Task: estimate the PET-OMat-S (machine-learned potential) result for MnHgS2 (Cm, no. 8) (remark: doubtful).
Answer: formation energy -0.33 eV per atom

Task: estimate the vdW-DF-cx result for ordered Sn0.625Ge0.375O (P4mm, no. 99) (P4mm order with 50% unlike pairs) (remark: doubtful: it includes the strain energy of another functional's geometry).
Answer: formation energy -1.27 eV per atom

Task: estimate the r2SCAN result for Ag5AuSn2 (Pm).
Answer: formation energy -0.01 eV per atom

Q: What does rev-vdW-DF2 give for B6N5P (R32, no. 155)?
A: The formation energy is -0.87 eV per atom.

Task: estimate the r2SCAN result for a sheet of GeBi2Se2Te2 (remark: doubtful: it includes the strain energy of another functional's geometry).
Answer: formation energy -0.23 eV per atom

Task: estimate the LDA result for PbSe (P63/mmc, no. 194).
Answer: formation energy -0.47 eV per atom
As measured, PbSe (Fm-3m) has a formation enthalpy of -102.9 kJ/mol (298 K).

Q: What does PBE give for TaScBa2O6 (P4/mmm, no. 123)?
A: The formation energy is -3.13 eV per atom.

Task: estimate the MACE-MPA-0+D3(BJ) (machine-learned potential) result for half-Heusler TaFeSb (F-43m).
Answer: formation energy -0.24 eV per atom

Q: What does PBE give for Pb2HgGa2O6 (R-3m) (remark: doubtful: it includes the strain energy of another functional's geometry)?
A: The formation energy is -0.93 eV per atom.

Task: estimate the PBE result for B2 AlFe.
Answer: formation energy -0.26 eV per atom
When it is measured, the formation enthalpy is -50 kJ/mol (thermochemical measurement).

Task: estimate the PBE result for tausonite (TiSrO3) (started as Pm-3m).
Answer: formation energy -3.15 eV per atom
When it is measured, the formation enthalpy is -1684 kJ/mol (cubic).

Task: estimate the PBEsol result for Nb2Sc (P63/mmc, no. 194).
Answer: formation energy 0.28 eV per atom

Q: What does MACE-MPA-0 (machine-learned potential) give for B1 BiY?
A: The formation energy is -0.91 eV per atom.
In the lab, BiY (Fm-3m) shows a formation enthalpy of -44 kcal/mol (NaCl type).

Task: estimate the r2SCAN result for Mo3C2P (R32, no. 155) (remark: doubtful: it includes the strain energy of another functional's geometry).
Answer: formation energy -0.17 eV per atom

Task: estimate the PBE result for Fe2Ni2Co (I4/mmm, no. 139).
Answer: formation energy -0.03 eV per atom

Q: What does SevenNet-l3i5+D3(BJ) (machine-learned potential) give for Bi8Te9 (R-3m, no. 166)?
A: The formation energy is -0.22 eV per atom.
Measurements on it find a formation enthalpy of -286.9 kJ/mol, or -0.1749 eV/atom (powder, 298 K, EMF of concentration cells).

Q: What does LDA give for W3TaSe4Te4 (P3m1, no. 156) (remark: doubtful: it includes the strain energy of another functional's geometry)?
A: The formation energy is -0.31 eV per atom.

Task: estimate the optB88-vdW result for TlHgTe (Pnma, no. 62).
Answer: formation energy -0.14 eV per atom

Q: What does PBE give for Zr2HfN3 (Immm, no. 71) (remark: doubtful: it includes the strain energy of another functional's geometry)?
A: The formation energy is -1.77 eV per atom.

Task: estimate the r2SCAN result for WTaSi2 (R-3m, no. 166).
Answer: formation energy 0.31 eV per atom

Task: estimate the PBEsol result for half-Heusler LiInSn (F-43m).
Answer: formation energy -0.24 eV per atom

Q: What does PET-MAD-S 1.6 (machine-learned potential) give for Pb4CI4 (I4/mmm, no. 139)?
A: The formation energy is -0.04 eV per atom.

Q: What does PBEsol give for MgIn2HfO6 (P-3m1)?
A: The formation energy is -2.24 eV per atom.

Task: estimate the revPBE result for Al2CS (P3m1, no. 156) (remark: doubtful: it includes the strain energy of another functional's geometry).
Answer: formation energy -0.45 eV per atom

Task: estimate the PBEsol result for ordered Sn0.5Ge1.5SiN4 (Pm, no. 6) (remark: doubtful: it includes the strain energy of another functional's geometry).
Answer: formation energy -0.37 eV per atom

Task: estimate the LDA result for BiNbLi2O6 (R3, no. 146).
Answer: formation energy -2.17 eV per atom

Q: What does PBE give for PbAs2Sb2O9 (I4/mmm, no. 139)?
A: The formation energy is -1.07 eV per atom.

Task: estimate the rSCAN result for PtCo (Imm2, no. 44) (remark: doubtful: it includes the strain energy of another functional's geometry).
Answer: formation energy -0.11 eV per atom
Measurements on PtCo (P4/mmm) find a formation enthalpy of -0.13 eV/atom (thermochemical compilation).

Q: What does SevenNet-0 (machine-learned potential) give for PtFe2CrTi4 (R3m, no. 160)?
A: The formation energy is -0.52 eV per atom.

Q: What does PET-MAD-S 1.6 (machine-learned potential) give for InF3 (Pm-3m, no. 221)?
A: The formation energy is -2.80 eV per atom.
Experimentally, InF3 (R-3c) has a formation enthalpy of -1189.9 kJ/mol (298 K).

Q: What does PBEsol give for VP2 (C2/m, no. 12)?
A: The formation energy is -0.74 eV per atom.

Task: estimate the r2SCAN result for Pt8Mn5Fe3 (Amm2, no. 38) (remark: not the ground state; doubtful: it includes the strain energy of another functional's geometry).
Answer: formation energy -0.50 eV per atom